AM05 predicts that rhombohedral WVHf₃C₅ (space group R3m) has an E_form of -0.7 eV/atom.
DFT (PBEsol) gives monoclinic ordered Zr₀.₅Hf₀.₅GeSi (space group C2) a cell volume per atom of 17 Å3/atom.
DFT (PBE) gives rhombohedral SnPbCl₄ (space group R3̄m) (-3.6% biaxial strain in the (11-20) plane, other dimensions held) an average nearest-neighbor distance ⟨d_NN⟩ of 2.927 angstrom, a minimum first-shell coordination distance d_min of Sn of 2.914 angstrom and a longest Sn bond length in the first coordination shell of 2.981 angstrom.
DFT (PBEsol) gives monoclinic MoNbV₂O₈ (space group Pm) (remark: doubtful: it includes the strain energy of another functional's geometry) an E_form of -2.4 eV/atom.
In experiments on La2Ti2O7 (P21), the volume is 12.65 Å³/atom (diffraction). DFT (r2SCAN) predicts that pyrochlore lanthanum dititanate (space group Fd3̄m) has a cell volume per atom of 13 Å3/atom.
PET-OMat-S (machine-learned potential) predicts that tetragonal Hf₄CN₂ (space group I4̄m2) (-2.25% uniaxial strain along [110], other dimensions held) has a ΔE vs. the undeformed cell of 8.946 meV per atom and a uniaxial stress (tension positive) of -9.677 GPa.
MACE-MPA-0 (machine-learned potential) gives trigonal SnZrNbO₆ (space group P3m1) a C44 of 95.31 GPa.
In experiments on InCu2Lu (Fm-3m), the volume is 17.24 Å³/atom (diffraction). PET-MAD-S 1.6 (machine-learned potential) gives Heusler InCu₂Lu a cell volume per atom of 17 Å3/atom.
DFT (r2SCAN) predicts that monoclinic RuPt₂CoSi₄ (space group Pm) (at 1.5 GPa) has a magnetic moment per atom of 0.0 μB per atom.
DFT (PBE) gives hexagonal ordered Y₅Ge₁.₅Si₁.₅ (space group P6̄2m) (-2.25% uniaxial strain along [0001]) a cell volume per atom of 25 Å3/atom.
GFN1-xTB (tight binding) gives hexagonal ordered Ge₀.₇₅Si₀.₂₅ (space group P6̄m2) a lowest optical phonon frequency at Γ (imaginary shown as negative) of 45.14 1/cm.
DFT (PBE) gives hexagonal BiAlO₄ (space group P6₃mc) an E_form of -1.3 eV/atom.
When CoSi2 (Fm-3m) is measured, the Young's modulus is 160 GPa, the C11 is 225 GPa (single crystal, 298 K, ultrasonic) and the C12 is 138 GPa (single crystal, 298 K, ultrasonic). DFT (PBE) gives fluorite-type CoSi2 (space group Fm-3m) an electronic DOS g(E_F) of 0.350 states/eV per atom, an average Fermi velocity of 7.425 10⁵ m/s, a Hill-averaged shear modulus G_H of 66.19 GPa, a modulus of elasticity (Hill average) of 176.8 GPa, a C11 of 237.9 GPa and a C12 of 149.6 GPa.
DFT (PBE) predicts that trigonal PbCdS₂ (space group P3m1) has a D_calc of 5.188 g cm⁻³, an average nearest-neighbor distance ⟨d_NN⟩ of 2.640 angstrom, a unit cell dimension a of 4.253 angstrom, a lattice constant c of 7.840 angstrom and an average nearest-neighbor distance at the 4-coordinate Pb site of 2.873 angstrom.
revTPSS gives gamma-tungstia (+1.6% uniaxial strain along [001], other dimensions held) (remark: doubtful: a control may not isolate what it is meant to, or may not be quite as described) a hole conductivity effective mass (directional harmonic mean) of 1.566 mₑ.
DFT (PBE) predicts that orthorhombic ordered W₀.₇₅Mo₀.₂₅O₃ (space group Pmm2) (+0.75% biaxial strain in the (001) plane) has a longest W bond length in the first coordination shell of 1.924 angstrom and a strain along the (001) plane normal of -0.782 %.